Calculated properties

We ran r2SCAN on La2Al17 intermetallic in R-3m and found that its B0 is 81 GPa. We ran r2SCAN on a pyrochlore Gd2Ru2O7(1 1 0) slab and found that its surface energy σ is 1.4 J/m2. When the (131) surface of MnCoB3 in Cmcm is calculated with r2SCAN, the surface energy σ is 1.9 J/m2. We ran r2SCAN on iron tantalum sulfide (FeTa4S8) in P6_3/mmc and found that its volume per atom is 18 A^3/atom. We ran r2SCAN on indium aluminum nitride (InAl3N4) in Cm and found that its volume per atom is 12 A^3/atom. When chalcopyrite CuGaS2 is calculated with the RPA on formation and cohesion (on r²SCAN's orbitals), the RPA cohesive energy is 3.60 eV/atom and the formation energy in the random phase approximation is -0.74 eV/atom. We ran r2SCAN on TiO(SO4) in C2/c and found that its volume per atom is 12 A^3/atom. When TiO(SO4) (Pnma) is measured, the volume is 12.95 Å³/atom (298 K, diffraction). We ran r²SCAN+rVV10 on zinc titanium niobium oxide (ZnTiNb2O8) in P2 and found that its modulus of elasticity in shear is 65 GPa and its Young's modulus E is 174 GPa. When BaPd2Sn intermetallic in P6_3/mmc is calculated with r²SCAN+rVV10, the volume per atom is 26 A^3/atom. When Sr3CrN3 in P63/m is calculated with r2SCAN, the B0 is 53 GPa. When V8MoCr2 intermetallic in C2/m is calculated with r2SCAN, the net magnetic moment μ is 0.0 μ_B/atom. When lithium strontium niobium oxide (Li2Sr2Nb3O10) in I4/mmm (u: 4.1, double counting: following, bands: pbesol, kelvin: 600) is calculated with PBEsol+DMFT at 600 K with U = 4.1 eV, the magnetic-ion character at the poorer band edge in DMFT, set to 0 if gapless or if a wide band determines the gap is 0.00 %. When strontium rhodium hydride (SrRh2H7) in Cmmm is calculated with r2SCAN, the theoretical Eg is 0.0 eV. We ran r2SCAN on the (2 0 -1) surface of barium gold oxide (BaAuO2) in C2/m (remark: may be polar) and found that its surface energy σ is 0.7 J/m2. When the (1 1 0) surface of scandium tungsten oxide (Sc2WO6) in P4_2/mnm is calculated with r2SCAN, the valence band maximum below the vacuum level is 7.4 eV. When the (103) surface of Zn2TeS in I-42d is calculated with r2SCAN, the surface energy σ is 0.5 J/m2.